Computed values

At the rev-vdW-DF2 level, CrCoS2Br2 (space group Pmm2) shows a magnetic moment of 0.50 μB/atom. At the PBE level, BaAg2Se2 (space group I4/mmm) shows a computed widest DOS gap near the Fermi level EF of 0.625 eV and a computed electronic gap between occupied and empty levels of 0.625 eV. According to LDA, a sheet of NbWTe3S (remark: doubtful: it includes the strain energy of another functional's geometry) has an E_f of -0.36 eV/atom. According to PBE+D3(BJ), a sheet of BiSbSTe2 (space group R3m) (1 monolayer) (remark: doubtful) has an EA of 4.26 eV. At the r²SCAN level, α-gallium oxide (space group R-3c) shows an average volume per atom of 9.7 Å^3/atom. Measurements on Ga2O3 (C2/m) find a volume of 10.44 Å³/atom (273 K, diffraction). At the PBEsol level, the (110) surface of wilkmanite (trinickel tetraselenide) (6.9 Å thick) shows an E_vac − EF of 4.90 eV. According to r²SCAN, a neutral Hf vacancy in Hf2CSn MAX phase (space group P63/mmc) (32-atom cell, from the pure elements) has a formation energy E_f of 3.66 eV. According to LDA, Ni2In3 (space group P-3m1) has an E_f of -0.17 eV/atom. Measurements on it find a formation enthalpy of -104 kJ/mol (at 298 K). At the PBE level, the point defect Ru(Ni) in CaF2-type nickel disilicide (1 out of 8) shows a length of lattice vector a of 5.469 Å, a mean dopant–neighbour distance over the 8 closest atoms of 2.403 Å and a change in average atomic volume of 1.398 %. At the PBE+D3 level, SiGe3N4O2 (space group P1) (remark: doubtful: it includes the strain energy of another functional's geometry) shows an excess enthalpy over a mechanical mixture of Cmc21 Si2N2O and Cmc21 Ge2N2O of 3.103 meV/atom. At the r²SCAN level, the Pb2Rh (101) surface (space group I4/mcm) (11.0 Å thick) shows a density of electronic states g(E) within roughly 0.2 eV on either side of the Fermi level of 0.591 states/eV per atom. At the PBEsol level, the (010) surface of PdPt5Ge3 (space group Amm2) (11.6 Å film) shows an E_vac − EF of 5.08 eV.